DFT results

At the an estimate of Ce³⁺'s light (PBEsol ΔSCF and a learned potential's force constants, scaled to measurement) level, Rb2GdScO4 (P2/c, #13) shows an estimated photon energy of 5d → 4f emission from trivalent cerium of 1.91 eV. According to r2SCAN+rVV10, half-Heusler ZrCoSb (F-43m) has a calculated density of 8.17 g cm⁻³, an E_compound − E_competing phases of -220 meV atom⁻¹ and a cohesive energy E_c of 5.37 eV per atom. At the r²SCAN level, TaIr7 (P-6m2, #187) shows a formation enthalpy of -0.31 eV per atom. At the an independent-particle absorption spectrum (r2SCAN+U, shifted to HSE06's gap) level, Ca12Ti11H2O33 (P1, #1) (gap: HSE06, wavelength: 589, thickness: 500) shows a calculated energy of the absorption threshold above the fundamental gap of 0.65 eV, an optical constant n at 589 nm of 2.24 and a Δn(589 nm) of 0.024. At the r²SCAN level, BaPdCd2 (Cmcm, #63) shows a net magnetic moment μ of 0.00 μB/atom. At the rev-vdW-DF2 level, ScSe3 (Cmcm, #63) shows a cell volume per atom of 21.1 Å³ per atom. According to r²SCAN, Ga24NbB7N32 (P1) has an ion-clamped dielectric constant (r²SCAN) of 5.83. According to r2SCAN+U+rVV10, TiGe6NbMoF24 (P-1, #2) has a calculated bandgap of 3.04 eV. At the r²SCAN level, MnFe2Sn3 (Cmmm) shows a largest atomic magnetic moment of 3.24 Bohr magnetons, a saturation magnetization of 0.78 T, a magnitude of the spin polarization at the Fermi level of 14 % and an energy change from FM to the most stable non-FM ordering of 9 meV per magnetic atom. According to r²SCAN, double perovskite Ca2LuSbO6 has a net magnetic moment μ of 0.00 μB/atom. At the r²SCAN level, AlSi2B4O5N4(OH) (P-1, #2) shows a modulus of rigidity (G) of 51 GPa and a Young's modulus of 124 GPa. According to r2SCAN+rVV10, the (2-11) facet of CaYSi2Te6 (P-1, #2) has a γ_surf of 0.40 J/m2. At the r2SCAN+U level, Li5CuCo3Si3O12 (Pc, #7) shows a largest atomic magnetic moment of 2.52 Bohr magnetons, a saturation magnetization of 0.00 T and an energy change from FM to the most stable non-FM ordering of -3 meV per magnetic atom. According to r2SCAN+rVV10, V2W8Mo2O35 (P-1) has a calculated density of 6.04 g cm⁻³, an E_compound − E_competing phases of 22 meV atom⁻¹ and a cohesive energy E_c of 6.31 eV per atom. At the r2SCAN+U level, a neutral Mo vacancy (VMo) in MoB2O4 (I-42d, #122) shows a total magnetic moment change ΔM upon vacancy formation of 2 Bohr magnetons. At the r2SCAN+rVV10 level, the (102) facet of Li3In3SiTe4Se4 (P-4, #81) (remark: may be polar) shows a γ_surf of 0.52 J/m2.